When K2NiF4-type distrontium stannate (space group I4/mmm, #139) is calculated with DD-RSH-CAM, the theoretical smallest direct gap is 6.273 eV. When Sr2SnO4 (Cmce) is measured, the optical gap is 4.6 eV (roughly, at an unstated temperature, by optical absorption).
We ran HSEsol on an isolated sheet of Ge2S3Se (on the lattice of Sn2S3Se) and found that its theoretical smallest direct gap is 1.300 eV.
We ran r2SCAN meta-GGA on lead(II) zirconate (space group R-3, #148) and found that its theoretical smallest direct gap is 4.043 eV.
When NaAg2AlF6 (space group Fm-3m, #225) (at 1.5 GPa) is calculated with DD-r2SCANH, the theoretical smallest direct gap is 7.117 eV.
We ran r2SCAN meta-GGA on MgCd3O4 (space group Pmmm, #47) (+3% biaxial strain in the (001) plane) and found that its theoretical smallest direct gap is 0.397 eV.
When Cs2NaAsF6 (space group Fm-3m, #225) is calculated with HSE06 hybrid DFT, the theoretical smallest direct gap is 6.039 eV.
When Cd2Hg3Te5 (space group I-4m2, #119) is calculated with HSE06 hybrid DFT, the theoretical smallest direct gap is 0.536 eV.
We ran HSE06+D3 on benchrotrene (space group P2_1/m, #11) (at 2 GPa) and found that its theoretical smallest direct gap is 4.333 eV.
We ran DD-RSH-CAM on Ca2Ti2SnO8 (space group C2/m, #12) (-3% uniaxial strain along [001]) and found that its theoretical smallest direct gap is 6.655 eV.
We ran TASK on Cs2GeClBr5 (space group I4mm) and found that its theoretical smallest direct gap is 2.097 eV.
We ran HSE06 hybrid DFT on NaGaS2 (space group I-42d, #122) (on the lattice of AgGaS2) and found that its theoretical smallest direct gap is 4.309 eV and its hole mass (harmonic mean over directions) is 0.802 m_e.
We ran DD-r2SCANH on CsRbCa2Bi2 (space group P4mm, #99) and found that its theoretical smallest direct gap is 2.198 eV.